Within r2SCAN meta-GGA, orthorhombic KPbVO$_4$ (space group Pnma) (remark: has imaginary modes; without LO-TO splitting) is found to have a highest-frequency Γ mode without LO–TO splitting of 899 1/cm. trigonal W$_2$MoTe$_2$S$_4$ (space group P3m1) was studied in r²SCAN+rVV10 (remark: has imaginary modes; without LO-TO splitting), where its highest-frequency Γ mode without LO–TO splitting equals 423 1/cm. Within r2SCAN meta-GGA, monoclinic Na$_2$S$_4$O$_6$·2H$_2$O (space group C2) (remark: without LO-TO splitting) is found to have a highest-frequency Γ mode without LO–TO splitting of 3729 1/cm. orthorhombic ordered Mg$_{0.5}$Zn$_{0.5}$O (space group Pna2$_1$) was studied in r2SCAN meta-GGA (remark: without LO-TO splitting), where its highest-frequency Γ mode without LO–TO splitting equals 578 1/cm. Within r2SCAN meta-GGA, Ca4Mg4O(PO4)4F3 (space group C2) (remark: has imaginary modes; without LO-TO splitting) is found to have a highest-frequency Γ mode without LO–TO splitting of 1076 1/cm. Within r2SCAN meta-GGA, cubic Na$_4$Ga$_3$Si$_3$O$_{12}$Cl (space group P$\bar{4}$3n) (remark: without LO-TO splitting) is found to have a highest-frequency Γ mode without LO–TO splitting of 1051 1/cm. Within r2SCAN meta-GGA, monoclinic LiInP$_2$O$_7$ (space group P2$_1$) (remark: without LO-TO splitting) is found to have a highest-frequency Γ mode without LO–TO splitting of 1206 1/cm. LiBaF3 (space group Pm-3m) was studied in r2SCAN meta-GGA (remark: without LO-TO splitting), where its highest-frequency Γ mode without LO–TO splitting equals 379 1/cm. orthorhombic NpI$_3$ (space group Cmcm) was studied in r²SCAN+rVV10 (remark: without LO-TO splitting), where its highest-frequency Γ mode without LO–TO splitting equals 130 1/cm. Within r²SCAN+rVV10, orthorhombic SbOF (space group Pnma) (remark: has imaginary modes; without LO-TO splitting) is found to have a highest-frequency Γ mode without LO–TO splitting of 721 1/cm. tetragonal RbBa$_4$Sb$_3$O (space group I4/mcm) was studied in r²SCAN+rVV10 (remark: without LO-TO splitting), where its highest-frequency Γ mode without LO–TO splitting equals 296 1/cm. CuMnTeS (space group R3m) was studied in r2SCAN meta-GGA (remark: without LO-TO splitting), where its highest-frequency Γ mode without LO–TO splitting equals 299 1/cm. Within r2SCAN meta-GGA, trigonal Y$_6$MnSi$_2$S$_{14}$ (space group P3) (remark: without LO-TO splitting) is found to have a highest-frequency Γ mode without LO–TO splitting of 565 1/cm. B2 RbCl was studied in r²SCAN+rVV10 (remark: without LO-TO splitting), where its highest-frequency Γ mode without LO–TO splitting equals 116 1/cm. Experiment gives RbCl (Fm-3m) a highest zone-centre phonon of 118 cm⁻¹ (film, far-infrared transmission). rhombohedral AgIn$_2$F$_7$ (space group R$\bar{3}$m) was studied in r2SCAN meta-GGA (remark: without LO-TO splitting), where its highest-frequency Γ mode without LO–TO splitting equals 575 1/cm. Within r2SCAN meta-GGA, monoclinic LiV$_3$O$_8$ (space group P2$_1$/m) (remark: has imaginary modes; without LO-TO splitting) is found to have a highest-frequency Γ mode without LO–TO splitting of 1063 1/cm.